According to SevenNet-l3i5 (machine-learned potential), Li₂NbSbO₆ in R3 has a volume of 12 Å³ per atom.

At the r²SCAN level, HgZn₅Se₆ in Pm (+2% isotropic strain within the (001) plane) shows a hole mass (harmonic mean over directions) of 0.264 m_e, an energy relative to the unstrained cell of 6.779 meV/atom and a mean in-plane stress, positive in tension of 2.330 GPa.

At the rigid-ion Morse (force field) level, Ca4ZnO5 in I4/mmm (-3% uniaxial strain along [001]) shows a volume of 13 Å³ per atom.

At the GGA-PBEsol level, HfVO₄ in P4̄m2 shows a density of 8.165 g/cm³, a mean distance to the nearest neighbour of 1.975 Å, a lattice constant a of 3.442 Å, a lattice constant c of 5.037 Å and a mean distance from the V site to its 4 nearest neighbours of 1.945 Å.

According to GGA-PBEsol, Sr2HfTiO6 in P4/mmm (+1% uniaxial strain along [100], other dimensions held) (remark: doubtful) has a hole mass (harmonic mean over directions) of 1.257 m_e.

At the AM05 level, Pd6GeSi5 in Pmm2 (on the lattice of Ni6GeSi5) shows a density of states within about 0.4 eV of the Fermi level of 0.207 states/eV per atom.

At the GGA-PBE level, Au₃Ag₃Sn₂ in Pm shows a density of states at the Fermi level of 0.306 states/eV per atom.

At the PBE+D3(BJ) level, SnSSe in R3m shows a density of states within about 0.2 eV of the Fermi level of 0.322 states/eV per atom and a mean Fermi velocity of 5.571 10⁵ m/s.

According to GGA-PBEsol, VO2 in P21/c has a density of states within about 0.4 eV of the Fermi level of 0.434 states/eV per atom, a spin polarisation near the Fermi level of 90.37 % and a largest spin moment on one atom of 1.039 μB.

At the r2SCAN+D3(BJ) level, CdI2-type SnSe₂ ([11̄00], [0001] shear strain component = +5.4%) (remark: without LO-TO splitting) shows a highest zone-center phonon frequency of 251 cm⁻¹.

At the GGA-PBEsol level, BiFeTa₂O₈ in Cm (uniaxially strained by +1% along [010]) shows a longest distance from O to its first shell of neighbours of 2.442 Å and a mean transverse strain of -0.291 %.

According to GGA-PBE, CdGeCS in Pmm2 (lattice fixed to that of ZnGeCS) has a lowest optical phonon at the zone centre (negative if imaginary) of 83.87 cm⁻¹.

According to GGA-PBE, YNbO₄ in Cmmm (pressurized to 7.5 GPa) has a volume of 13 Å³ per atom. Measurements on YNbO4 (C2/c) at ambient pressure find a volume of 12.36 Å³/atom (diffraction).

According to PET-MAD-S 1.6+D3(BJ) (machine-learned potential), Sb₂SSeTe in R3m (-0.75% isotropic strain within the (0001) plane) has a lowest optical phonon at the zone centre (negative if imaginary) of 43.91 cm⁻¹.

At the GGA-PBEsol level, YAlO₃ in R32 (pressurized to 4 GPa) shows a volume of 11 Å³ per atom. As measured, YAlO3 (P63/mmc) at ambient pressure has a volume of 12.34 Å³/atom (diffraction).

According to r2SCAN+rVV10, CsLiAg2Cl6 in I-4m2 (at 1.5 GPa) has a density of states within about 0.2 eV of the Fermi level of 0.203 states/eV per atom.